6H-cadmium(II) iodide (space group P3m1) / r2SCAN meta-GGA / r2SCAN gap without SOC: 2.70 eV [experiment: CdI2 (P63mc): band gap = 3.47 eV (an indirect gap, at an unstated temperature, from the absorption edge)]
Te2BrCl (space group C2/m) / r2SCAN meta-GGA / r2SCAN gap without SOC: 0.98 eV